First-principles data

Eu₂Bi₃ [Immm] / LDA (VWN) / calculated Eg: 0.00 eV
BaAgGa₃ [I4mm], (001) in-plane biaxial strain of +0.8% / DFT (r2SCAN) / calculated Eg: 0.00 eV
Ti3Sn [Pm-3m] / HISS / average volume per atom: 17.7 Å³/atom
CaSn2Sb [P4/mmm] / hybrid DFT (HSE06) / average volume per atom: 27.0 Å³/atom
Pb₃ZnS₂Se₂ [R3m], constrained to the Pb₃CdS₂Se₂ lattice / DFT (LDA) / calculated Eg: 0.43 eV
cubic double perovskite Ba₂ZnWO₆, (110) in-plane biaxial strain of +3.6%, no out-of-plane cell relaxation / hybrid DFT (HSE06) / calculated Eg: 4.41 eV
LaAuZn₂Ge [I4mm] / AM05 / average volume per atom: 19.6 Å³/atom
InGa₃Te₃S [P3m1] / HSE06+D3 / average volume per atom: 29.9 Å³/atom
GaInNAs [Pmn2₁], (001) in-plane biaxial strain of -3% / DFT (r2SCAN) / a-axis length: 3.665 angstrom / unit cell dimension b: 7.248 angstrom / unit-cell parameter c: 5.485 angstrom / density ρ: 6.234 g cm⁻³ / average nearest-neighbor distance: 2.109 angstrom / minimum distance from Ga to its nearest neighbors: 1.928 angstrom
Zn₃Se₂O [Cmc2₁] / DFT (LDA) / electron effective mass: 0.09 m0
Al₂InGa₂As₅ [Cm] / DD-PBE0 / calculated Eg (direct): 1.232 eV
CoPt₃ [C2/m], (001) in-plane biaxial strain of +1.2% / PBEsol+SOC / net spin moment: 0.69 μ_B/atom; vs measured: unstrained Co0.25Pt0.75 (Pm-3m): saturation moment per atom = 0.7 μB
Pb2Hg4Se3S3 [P1] / DFT-PBEsol / calculated Eg (direct): 1.306 eV
Co₄GaAl₂Sn [Pmmm] / r²SCAN+rVV10 / average volume per atom: 12.3 Å³/atom
Cd₂HgSeTe₂ [Cm] / hybrid DFT (HSE06) (remark: without LO-TO splitting) / highest phonon wavenumber at q = 0 (without LO–TO splitting): 172 cm-1
Ge2Sn5C [Amm2] / DFT (r2SCAN) / formation energy from the elements: 0.44 eV per atom
AgScSe2 [I-42d] / r²SCAN+SOC / formation energy from the elements: -1.15 eV per atom
Na₂PdClBr₃ [Amm2] / vdW-DF3-opt1 (remark: doubtful) / reciprocal of the direction-averaged inverse hole effective mass: 1.978 m0
Zr₂PdAu [P4/mmm] / DFT-PBEsol / lowest optical phonon frequency at Γ (imaginary shown as negative): 70.26 cm-1 / basal-plane resistivity due to electron-phonon scattering at 300 K: 21.64 uOhm cm / ρph(300 K) along c: 20.98 uOhm cm / λe-ph: 0.812 / electron mean free path λ (300 K): 3.452 nm
Ca₄Zr₃O₁₀ [I4/mmm] / rigid-ion Morse (force field) (remark: without LO-TO splitting) / highest phonon wavenumber at q = 0 (without LO–TO splitting): 940 cm-1
Pd₅Pb [R32] / hybrid DFT (HSE06) / bulk modulus B0: 152 GPa
wurtzite AlP [P6₃mc] / DSH / calculated Eg: 2.81 eV; vs measured: AlP (F-43m): band gap = 2.45 eV (300 K)
Pt₅Cd [C2/m], constrained to the Pt₅Zn lattice / hybrid DFT (HSE06) / calculated Eg: 0.00 eV
Sn₂GeSi₅ [P3m1], (0001) in-plane biaxial strain of +1.6%, no out-of-plane cell relaxation / DFT-PBEsol (remark: doubtful: the average over energy may be far from the value at the Fermi level itself, and can even change the other way) / density of electronic states g(E) within roughly 0.2 eV on either side of the Fermi level: 0.100 states/eV per atom